DFT results

r2SCAN+D3(BJ) run on Ga2AlTe3 [C2/m], -2.4% uniaxial strain along [010] finished: volume per atom = 30.5 A^3/atom
GFN1-xTB (tight binding) run on SnSi3 [P-4m2], -1.5% uniaxial strain along [100] finished: volume per atom = 24.0 A^3/atom
PET-OMat-S (machine-learned potential) run on Hf2N2Se [P-3m1, #164] finished: volume per atom = 15.1 A^3/atom
optB86b-vdW run on Cl [Cmce], at 2 GPa finished: volume per atom = 22.5 A^3/atom; vs measured: Cl (Cmce) at ambient pressure: volume = 29.12 Å³/atom (160 K, diffraction)
HSE06 run on La2MgZnN [P4/mmm, #123], under an applied pressure of 3 GPa finished: volume per atom = 21.8 A^3/atom
SevenNet-l3i5 (machine-learned potential) run on Zr4FePd [P4/mmm, #123] finished: volume per atom = 19.4 A^3/atom
HSE06 run on MgPt5 [Cmmm, #65], +1.5% [100] uniaxial strain finished: volume per atom = 15.1 A^3/atom
r2SCAN+D3(BJ)-ATM run on KScTe2 [R-3m, #166] finished: volume per atom = 32.0 A^3/atom